DFT results

According to hybrid DFT (HSE06), Cl2In2O5Ra3 [No. 139] has a computed least direct gap of 3.38 eV.
At the DFT (PBE) level, SbSiTi [No. 129] shows a formation energy of -0.47 eV per atom.
According to PBEsol+U+V (U and V by linear response), F5OTcV [No. 13] (element: Tc) has a largest moment of an atom by PBEsol+U+V of 1.52 μB.
At the DFT (PBE) level, MoSi2 [C222] shows a formation energy of -0.47 eV per atom. Measurements on MoSi2 (I4/mmm) find a formation enthalpy of -0.454 eV/atom (298 K, thermochemical tables).
According to DFT (r2SCAN), Na2O2 [No. 194] has a formation energy of -1.18 eV per atom. Experiment gives Na2O2 (P-62m) a formation enthalpy of -505 kJ/mol (298 K).
At the optB86b-vdW level, P2Se6Sn [No. 146] shows a density of 4.69 g/cm³ and an energy above competing phases of 3 meV/atom.
According to DFT (r2SCAN), LaN5Y4 [No. 166] has a shear modulus of 111.7 GPa and a Young's modulus of 272 GPa.
According to r2SCAN linear response, Mn2ZnP2 [P-4m2] (transition: Curie) has a Curie-Weiss temperature by linear response of -2026 K.
At the hybrid DFT (HSE06) level, Br4Cs2Pd [No. 123] shows a computed band gap of 2.82 eV.
At the r2SCAN+U level, perovskite MnNdO3 shows a formation energy of -2.97 eV per atom.
According to hybrid DFT (HSE06), GeMgNa2S4 [No. 82] has a computed least direct gap of 3.99 eV.
At the r2SCAN+rVV10 level, CuFeMnS4Tl2 [No. 93] shows a formation energy of -0.63 eV per atom.
According to r2SCAN+U, Ba4Cu3MnO8 [No. 131] has a net magnetic moment of 0.00 μB per atom.
At the hybrid DFT (HSE06) level, CuKS [No. 62] shows a computed least direct gap of 2.97 eV.
According to r2SCAN+rVV10, BeCl6CuRb2 [No. 7] has a computed least direct gap of 0.87 eV.
At the HSE06 under pressure (with r2SCAN's cells and pressures) level, AgBiK2 [No. 63] shows a HSE06 gap's slope with the logarithm of the volume of -3.48 eV and a least direct HSE06 gap's slope with the logarithm of the volume of -3.22 eV.
At the r2SCAN+rVV10 level, tetragonal GdNbO4 shows a volume of 12.6 Å³ per atom.
According to DFT (r2SCAN), Cs2CaThO4 [Pnnm] has an electronic permittivity by r2SCAN of 3.67.
At the an optimally tuned hybrid level, BO6PSi [No. 19] shows a computed band gap of 10.61 eV.
At the DFT (r2SCAN) level, AsMn [No. 191] shows a density of 6.18 g/cm³, an energy above competing phases of 275 meV/atom, a cohesive energy of 3.22 eV/atom and a states at Fermi level of 0.42 per eV per atom. When AsMn (P63/mmc) is measured, the density is 6.18 g/cm³.
According to HSEsol, B2 ClTl has a computed band gap of 2.58 eV. Experiment gives it a band gap of 3.25 eV (CsCl structure, 4.2 K, indirect, X6+ to R6-).
According to hybrid DFT (HSE06), AgF6V [No. 148] has a computed least direct gap of 2.21 eV.
According to r2SCAN+rVV10, Co2TeS [Pmmn] has a net magnetic moment of 0.00 μB per atom.
At the DFT (PBE) level, MnNb2O6 [No. 146] shows a volume of 12.8 Å³ per atom. Measurements on MnNb2O6 (Pbcn) find a volume of 11.73 Å³/atom (diffraction).